Computed values

We ran PET-OMat-S (machine-learned potential) on Li3NbO4 (space group I4/mmm, no. 139) and found that its K_0 is 116 GPa.

We ran PET-OMat-S (machine-learned potential) on Ti2MoSn (space group P4_2/mmc, no. 131) (remark: doubtful: the cell is unstable against strain in DFT) and found that its K_0 is 144 GPa.

Experiment gives CrSi2 (P6222) a bulk modulus of 172 GPa (single crystal). When CrSi2 (space group Fddd, no. 70) is calculated with LDA, the K_0 is 219 GPa.

We ran HSE06 on BePbN2 (space group I-42d, no. 122) (using the BeGeN2 cell parameters) and found that its K_0 is 382 GPa.

When Fe3SiTe2 (space group P6_3/mmc, no. 194) is calculated with r2SCAN+rVV10, the K_0 is 55 GPa.

When InGa3AsP3 (space group Amm2, no. 38) is calculated with r²SCAN, the K_0 is 77 GPa.

We ran SevenNet-0 (machine-learned potential) on Zr6CSn (space group R-3, no. 148) and found that its K_0 is 88 GPa.

When Sr2IrCoSi2 (space group P-4m2, no. 115) is calculated with PBEsol, the K_0 is 40 GPa.

When Ga2AlAs2Bi (space group P3m1, no. 156) is calculated with PBEsol, the K_0 is 57 GPa.

We ran PET-OMAD-S (machine-learned potential) on MgCdCu3Al (space group P6_3mc, no. 186) and found that its K_0 is 98 GPa.

We ran PET-OMat-S (machine-learned potential) on Mn4NiGa5 (space group P4/mmm) and found that its K_0 is 104 GPa.

When Sc3Ti5P8 (space group R-3m) is calculated with PET-OMat-S (machine-learned potential), the K_0 is 117 GPa.

We ran MACE-MPA-0 (machine-learned potential) on GeHfO3 (space group R3m, no. 160) and found that its K_0 is 117 GPa.

We ran EAM (force field) on MoW6Al (space group P4/mmm, no. 123) and found that its K_0 is 251 GPa.

We ran PBEsol on La2RhIn4Pb2 (space group I4/mmm, no. 139) and found that its K_0 is 67 GPa.

We ran MACE-MPA-0 (machine-learned potential) on Zn5Cu (space group P4/mmm, no. 123) (remark: doubtful: the cell is unstable against strain in DFT) and found that its K_0 is 73 GPa.

We ran PBEsol on CsRb2Ag3BiSb (space group R3m, no. 160) and found that its K_0 is 19 GPa.

When Cs2MgSnS4 (space group I-42m, no. 121) is calculated with PBEsol, the K_0 is 24 GPa.

When CsRb3P2Br10 (space group Pmm2, no. 25) (using the CsRb3P2Cl10 cell parameters) is calculated with PET-MAD-S 1.6 (machine-learned potential), the K_0 is 28 GPa.

When MnFe3PtNi3 (space group Imm2, no. 44) is calculated with PET-OMat-S (machine-learned potential), the K_0 is 140 GPa.

When Fe7Ru (space group Fm-3m) is calculated with PBEsol, the K_0 is 244 GPa.

When Rb2SiSb2 (space group Ibam, no. 72) is calculated with SevenNet-0+D3(BJ) (machine-learned potential), the K_0 is 12 GPa.

When Mg4PtPd2Ag (space group R-3m, no. 166) is calculated with PET-OMat-S (machine-learned potential), the K_0 is 88 GPa.

When LaAlGa2O6 (space group R-3, no. 148) is calculated with MACE-MPA-0 (machine-learned potential), the K_0 is 137 GPa.